{"formula": "(100) tetragonal Mg1 Nb2 O6 surface", "sg": "P-42_1m", "case": "film thickness 4.8 Å", "xc": "PBEsol", "ionization potential [eV]": 8.03}
{"formula": "monoclinic Hf1 Se3 Ta1 Te1", "sg": "Pm", "case": "neutral Se vacancy (site 5 of 6), 24-atom supercell, referenced to the pure elements", "xc": "r2SCAN+D3(BJ)", "E_form [eV]": 3.15}
{"formula": "CuAl2-type CrSb2", "sg": "I4/mcm", "xc": "PBE", "calculated VBM–CBM gap [eV]": 0.00, "experimental value": "CrSb2 (orthorhombic marcasite, Pnnm): band gap = 0.14 eV (electrical resistivity)"}
{"formula": "orthorhombic ordered In0.25Ga0.5Al0.25Sb", "sg": "Ima2", "xc": "LDA", "calculated density [g/cm^3]": 5.413, "average nearest-neighbor distance ⟨dNN⟩ [Å]": 2.657, "lattice constant a [Å]": 8.739, "cell parameter along the b axis [Å]": 8.743, "c [Å]": 12.34, "average distance between Ga and its 4 nearest neighbours [Å]": 2.643}
{"formula": "Al1 Ga2 In3 Se6", "case": "two-dimensional (2D) nanosheet", "xc": "PBE", "remark": "doubtful", "CBM depth below vacuum [eV]": 4.56}
{"formula": "(11-20) rhombohedral Cr1 Cu1 S2 surface", "sg": "R3m", "case": "film thickness 3.5 Å", "xc": "PBEsol", "surface energy per unit area [J/m2]": 0.56}
{"formula": "(11-20) ferroelectric LiTaO3 surface", "sg": "R3c", "case": "film thickness 10.3 Å", "xc": "PBE0@PBE", "ionization potential [eV]": 8.41}
{"formula": "GaAl4As5", "sg": "Cm", "case": "(010) surface, 8.0 Å film", "xc": "PET-OMat-S (machine-learned potential)", "surface energy per unit area [J/m2]": 0.68}
{"formula": "HfTiSi4", "sg": "C2/m", "case": "Al substituting for Si (next to 3 Hf, 4 Si and 1 Ti), 6.25% Al", "xc": "PBE", "lattice constant a [Å]": 14.06, "cell parameter along the b axis [Å]": 3.638, "c [Å]": 7.264, "⟨dNN⟩ (dopant site, 8-fold coordination) [Å]": 2.700, "ΔV/V (per-atom volumes) [%]": 0.478}
{"formula": "HfSeTe", "sg": "P3m1", "case": "sheet, 3 layers", "xc": "PBE+D3(BJ)", "remark": "doubtful", "workfunction [eV]": 4.84}
{"formula": "monoclinic S4 Sn1 Ti1", "sg": "P2/m", "xc": "PET-OMAD-S (machine-learned potential)", "remark": "doubtful: it includes the strain energy of another functional's geometry", "E_form [eV atom⁻¹]": -0.83}
{"formula": "monoclinic ordered Al0.5Ga0.5As", "sg": "Cm", "xc": "r2SCAN+D3(BJ)", "CBM effective mass [m_0]": 0.12}